Computed values

Ni2ZnSb (space group Fm-3m, no. 225), on the lattice of MgNi2Sb / DFT (PBEsol) (remark: without LO-TO splitting) / highest Γ-point phonon frequency: 158 1/cm
FeInCaF6 (space group P312, no. 149) / SevenNet-l3i5 (machine-learned potential) (remark: without LO-TO splitting) / highest Γ-point phonon frequency: 457 1/cm
ZrKPO5 (space group C2/c, no. 15), on the lattice of AgZrPO5 / DFT (PBEsol) (remark: without LO-TO splitting) / highest Γ-point phonon frequency: 1076 1/cm
CoSb2-type iridium pernitride, -1.5% uniaxial strain along [100] / DFT (PBEsol) (remark: without LO-TO splitting) / highest Γ-point phonon frequency: 902 1/cm
AgPtPd2 (space group P4/mmm, no. 123) / EAM (force field) (remark: without LO-TO splitting) / highest Γ-point phonon frequency: 194 1/cm
L10 PtV, +2% uniaxial strain along [001], other dimensions held / DFT (r2SCAN) (remark: without LO-TO splitting) / highest Γ-point phonon frequency: 211 1/cm
SnAg4Sb (space group P4/mmm, no. 123), +0.5% biaxial strain in the (110) plane / PET-MAD-S 1.6 (machine-learned potential) (remark: without LO-TO splitting) / highest Γ-point phonon frequency: 145 1/cm
W2S3Te (space group P3m1), -2% uniaxial strain along [11-20] / rVV10 (remark: without LO-TO splitting) / highest Γ-point phonon frequency: 404 1/cm
Sn3AlLu2O6 (space group C2/m, no. 12), on the lattice of Lu2ScSn3O6 / DFT (PBEsol) (remark: without LO-TO splitting) / highest Γ-point phonon frequency: 541 1/cm
IrNiSn4 (space group R-3m) / DFT (PBEsol) (remark: without LO-TO splitting) / highest Γ-point phonon frequency: 181 1/cm
wurtzite indium antimonide (space group P6_3mc, no. 186), +4.5% shear strain between [0001] and [1-100] / SevenNet-0 (machine-learned potential) (remark: without LO-TO splitting) / highest Γ-point phonon frequency: 154 1/cm [experiment: unstrained InSb (zinc blende, F-43m): highest zone-centre phonon 180 cm⁻¹ (Raman spectroscopy)]
MgTiPtIr (space group F-43m) / DFT (PBEsol) (remark: without LO-TO splitting) / highest Γ-point phonon frequency: 329 1/cm